Simulation summary

Formula; Symmetry; System; Functional; Remark; top zone-centre optical mode [cm^-1]; experiment
Al2InScN4; P-4m2; at p = 5 GPa; r2SCAN; without LO-TO splitting; 779; -
In4AsP3; Pm-3m; -2% uniaxial strain along [110]; r2SCAN; without LO-TO splitting; 254; -
TlGeP; P3m1; -; r2SCAN; without LO-TO splitting; 351; -
Zn2AuNiSr; Cmcm; -; MACE-MPA-0 (machine-learned potential); without LO-TO splitting; 190; -
MnFeZn4; P4/mmm; -; PBEsol; without LO-TO splitting; 253; -
open-framework silicon (Si24); Cmcm; (010) biaxial strain, ε = -0.5%; SevenNet-0 (machine-learned potential); without LO-TO splitting; 433; unstrained Si (Fd-3m): highest zone-centre phonon = 520 cm⁻¹ (Raman scattering)
tungsten (W); Pm-3n; +2.4% biaxial (110) strain at constant perpendicular cell length; HSE06; without LO-TO splitting; 226; -
FeCrW2; Fm-3m; -; LDA; without LO-TO splitting; 266; -
Mg2Cd2SeS3; C2; -; HISS; without LO-TO splitting; 349; -
In5As2P3; R3m; -; PBEsol; without LO-TO splitting; 322; -
ZnIrBa2N; P4/mmm; uniaxial [110] strain of +1%; PBEsol; without LO-TO splitting; 823; -
Cu2SrSiAs; I4mm; -; PBEsol; without LO-TO splitting; 329; -
Ba2HfO4; I4/mmm; on the lattice of Ba2GeO4; r2SCAN; without LO-TO splitting; 693; -
xenotime-type gadolinium arsenate; -; under +3.38% shear between [110] and [001]; PET-OMat-S (machine-learned potential); without LO-TO splitting; 828; unstrained GdAsO4 (I41/amd): highest zone-centre phonon = 887 cm⁻¹ (polarised Raman)
GaScAl2N4; R3m; -; PET-OMAD-S+D3(BJ) (machine-learned potential); without LO-TO splitting; 777; -
Cd3MgSSe3; R3m; (0001) biaxial strain, ε = +2%; PET-OMat-S (machine-learned potential); without LO-TO splitting; 286; -
CsPbO6I; P312; on the lattice of CsGeO6I; PBE0+SOC; without LO-TO splitting; 755; -
InAl4Sb5; Imm2; +1.5% biaxial strain in the (001) plane; PBEsol; without LO-TO splitting; 308; -
Pb3BeS2Te2; R3m; -; PET-OMat-S (machine-learned potential); without LO-TO splitting; 485; -
Sr3Se2Te; P-3m1; -; LDA; without LO-TO splitting; 180; -
HgMgS2; P3m1; uniaxially strained by +2.25% along [1-100], zero transverse strain; HSE06; without LO-TO splitting; 350; -
rock-salt titanium carbide; -; uniaxially strained by +1.5% along [110], zero transverse strain; HSE06; without LO-TO splitting; 522; -
AlB2-type chromium diboride; -; -; r2SCAN; without LO-TO splitting; 883; -
Ni5Hf; Cmmm; (100) biaxial strain, ε = +3%; HSE06; without LO-TO splitting; 244; -